## BeCd₄S₅ (No. 119)
B1WC results
theoretical band gap: 2.29 eV

## CuAl2PS2 (I-4m2)
HSE06 results
theoretical band gap: 2.30 eV

## BrTeY (No. 59), -1% biaxial strain in the (001) plane
GW (G0W0@HSE06) results
theoretical band gap: 2.52 eV

## pyrite FeS₂ (No. 205), at 5 GPa
HSE06 results
theoretical band gap: 2.21 eV

## F₂Fr₃H (No. 164)
HSE06 results
theoretical band gap: 3.55 eV

## Ba₃MoO₆ (No. 12)
r²SCAN50+SOC results
theoretical band gap: 6.36 eV

## HfO₈TiZr₂ (No. 6), +3% biaxial strain in the (001) plane
GW (G0W0@PBE) results
theoretical band gap: 5.45 eV

## C₄GePb₂Si₃ (No. 119)
HSE06 results
theoretical band gap: 0.00 eV

## Cd₂Pt (No. 63), on the lattice of PtAg2
HSE06 results
theoretical band gap: 0.00 eV

## BaPtSn2Si (I4mm)
HSE12s results
theoretical band gap: 0.00 eV

## Mg₃SeTe₅Zn₃ (No. 156)
B3LYP results
theoretical band gap: 1.90 eV

## FOY (No. 129)
CAM-B3LYP results
theoretical band gap: 7.66 eV
experiment: FOY (R-3m): band gap 7.2 eV (powder)

## PtS₃Te₃Zr₂ (No. 8)
LDA results
remark: doubtful: the gap is so narrow that the bands may be crossed or inverted
theoretical band gap: 0.02 eV

## Al₂AuBa₂ (No. 166)
HSE12 results
theoretical band gap: 0.00 eV

## GaAl3P3Sb (Cm), at 2 GPa
r²SCAN+D3(BJ) results
theoretical band gap: 0.72 eV

## AlGa₂N₄Sc (No. 115), -3% biaxial strain in the (110) plane
PBE0 results
theoretical band gap: 4.28 eV

## MgO₂Zn (No. 160)
HSE06@PBE results
theoretical band gap: 3.46 eV
experiment: Mg0.5Zn0.5O (alloy): band gap 4.5 eV (film)

## S₂TeZn₃ (No. 24), +2% biaxial strain in the (001) plane
HSE06 results
theoretical band gap: 1.83 eV

## RuTeZr (No. 216), +2.4% uniaxial strain along [111], other dimensions held
DSH results
theoretical band gap: 1.29 eV

## CuTe₂Y (No. 122), on the lattice of CuInTe2
SCAN+rVV10 results
theoretical band gap: 1.21 eV
experiment: unstrained CuTe2Y (low-temperature trigonal, P-3m1): band gap 0.6 eV (ceramic)

## GaO₄Ta (No. 12)
optB86b-vdW results
theoretical band gap: 4.22 eV
experiment: GaO4Ta (P2/c): band gap 4.61 eV (powder, diffuse reflectance)

## Cd₃MgO₄ (No. 215)
LDA (VWN) results
theoretical band gap: 0.38 eV

## Se₃Te₂Zn₅ (No. 12)
PBEsol results
theoretical band gap: 0.00 eV

## Cl₆In₂LaRb (No. 146), +1.6% biaxial strain in the (10-10) plane, other dimensions held
r2SCAN results
theoretical band gap: 3.73 eV